{"formula": "rubidium copper cobalt fluoride (RbCuCoF5)", "sg": "Imma", "xc": "PBE+U", "atomic volume [Å³ per atom]": 15.6}
{"formula": "AgLuH2F2", "sg": "R3m", "xc": "PBE+D3(BJ)", "remark": "doubtful", "me* [m_e]": 0.53}
{"formula": "lithium palladium iron oxide (LiPd2FeO4)", "sg": "C2/m", "case": "+3% equibiaxial strain in (010)", "xc": "LDA", "density of electronic states g(E) within roughly 0.2 eV on either side of the Fermi level [states/eV per atom]": 0.471, "degree of spin polarisation around EF [%]": -18.29, "largest local spin magnetic moment μ_spin [μB]": 1.788}
{"formula": "half-Heusler ZnLiP", "case": "uniaxial strain ε = +0.5% along [001]", "xc": "PBEsol", "atomic volume [Å³ per atom]": 15.2, "experiment": "unstrained ZnLiP (F-43m): volume = 16.08 Å³/atom (diffraction)"}
{"formula": "Al4As3Sb", "sg": "Amm2", "case": "using the Ga4As3Sb cell parameters", "xc": "PBEsol", "GH [GPa]": 36.02, "Hill-averaged Young's modulus [GPa]": 92.22, "Poisson's ratio from the Hill-averaged bulk and shear moduli": 0.280, "polycrystalline longitudinal elastic wave velocity vl [km/s]": 5.494, "transverse acoustic velocity vT in polycrystalline form [km/s]": 3.037}
{"formula": "Si2GeO6", "sg": "C222", "case": "+3% equibiaxial strain in (100)", "xc": "CHGNet 0.3.0 (machine-learned potential)", "E_strained − E_unstrained [meV atom⁻¹]": 11.10, "mean in-plane stress σ∥ (positive = tensile) [GPa]": 4.043}
{"formula": "Ge5Si9", "sg": "R3m", "case": "-0.75% uniaxial strain along [0001]", "xc": "PET-MAD-S 1.6 (machine-learned potential)", "atomic volume [Å³ per atom]": 20.9}
{"formula": "cubic CdS", "sg": "F-43m", "case": "P = 4 GPa", "xc": "LDA", "atomic volume [Å³ per atom]": 22.6, "experiment": "CdS (F-43m) at ambient pressure: volume = 24.81 Å³/atom (diffraction)"}
{"formula": "indium aluminum oxide (InAl3O6)", "sg": "Cm", "case": "+2.4% equibiaxial strain in (010)", "xc": "TPSS", "calculated direct band gap [eV]": 3.349}
{"formula": "indium gallium selenide (InGaSe2)", "case": "2D form, in-plane strain: +2.4%, biaxial", "xc": "PBEsol", "remark": "doubtful", "ionization energy [eV]": 5.91}
{"formula": "GaAlP2", "sg": "P3m1", "case": "+0.5% uniaxial strain along [0001]", "xc": "r2SCAN", "unit-cell edge length a [Å]": 3.851, "unit cell dimension c [Å]": 6.381, "density ρ [g/cm³]": 3.214, "avg. NN distance rNN [Å]": 2.366, "minimum first-shell coordination distance d_min of P [Å]": 2.364, "first-shell P bond distance (max.) [Å]": 2.388}
{"formula": "scandium indium aluminum nitride (ScInAl4N6)", "sg": "Cm", "xc": "PW91", "remark": "doubtful", "reciprocal of the direction-averaged inverse hole effective mass [m_e]": 1.219}
{"formula": "CoPtAl2", "sg": "P3m1", "xc": "MACE-MPA-0 (machine-learned potential)", "GH [GPa]": 50.50, "Hill-averaged Young's modulus [GPa]": 136.2, "C11 [GPa]": 205.1, "C12 [GPa]": 108.5, "C13 [GPa]": 111.7, "C33 [GPa]": 293.9}
{"formula": "rock-salt SrSe", "sg": "Fm-3m", "case": "-2.4% uniaxial strain along [001]", "xc": "GW (G0W0@PBE)", "calculated band gap [eV]": 3.35, "experiment": "unstrained SrSe (NaCl structure, Fm-3m): band gap = 3.81 eV (2 K, indirect, X-Gamma)"}
{"formula": "nickel tin antimonide (Ni3Sn2Sb2)", "sg": "C2/m", "case": "uniaxial strain ε = -1.5% along [001]", "xc": "LDA", "first-shell Ni bond distance (max.) [Å]": 2.817, "average strain perpendicular to the loading direction [%]": 0.507}
{"formula": "Ti-Ta-Mo compound TiTa3Mo4", "sg": "Cmm2", "xc": "PET-OMat-S (machine-learned potential)", "atomic volume [Å³ per atom]": 16.8}
{"formula": "zinc-blende ZnS", "case": "uniaxial strain ε = -2% along [111]", "xc": "PBEsol", "lowest optical phonon frequency at Γ (imaginary shown as negative) [1/cm]": 283.5, "mean high-frequency relative permittivity": 6.068, "direction-averaged n(0)": 2.463, "ne − no": -0.026, "experiment": "unstrained ZnS (sphalerite, F-43m): electronic permittivity = 5.2; unstrained ZnS (wurtzite, P63mc): size of the birefringence = 0.02; unstrained ZnS (β, F-43m): refractive index = 2.36 (single crystal, at 600 nm)"}
{"formula": "Sn3GeO4", "sg": "Cm", "xc": "HSE06", "calculated band gap [eV]": 2.19}
{"formula": "Mn-Fe-Pt-Ni compound MnFePtNi9", "sg": "P4mm", "case": "+2% equibiaxial strain in (110)", "xc": "r2SCAN", "density of electronic states g(E) within roughly 0.4 eV on either side of the Fermi level [states/eV per atom]": 0.841, "degree of spin polarisation around EF [%]": -61.22, "largest local spin magnetic moment μ_spin [μB]": 3.742}
{"formula": "ScAgSTe", "sg": "P1", "xc": "PET-OMat-S (machine-learned potential)", "remark": "without LO-TO splitting", "highest Γ-point phonon frequency [1/cm]": 343}
{"formula": "yttrium indium nitride (Y3InN4)", "sg": "Cmmm", "xc": "HSE06@PBE", "calculated band gap [eV]": 2.05}
{"formula": "CaI2", "sg": "Pnnm", "xc": "GW (G0W0@PBE)", "calculated band gap [eV]": 5.79, "experiment": "CaI2 (P-3m1): band gap = 6.0 eV"}
{"formula": "PtIrNi2Si4", "sg": "Pm", "xc": "MACE-MPA-0 (machine-learned potential)", "remark": "without LO-TO splitting", "highest Γ-point phonon frequency [1/cm]": 390}
{"formula": "Ni4Si3Ge", "sg": "Pm", "case": "-0.75% equibiaxial strain in (010)", "xc": "GFN1-xTB (tight binding)", "remark": "doubtful: it relaxed to a cell whose proportions differ from the given one's by over 8%", "atomic volume [Å³ per atom]": 13.7}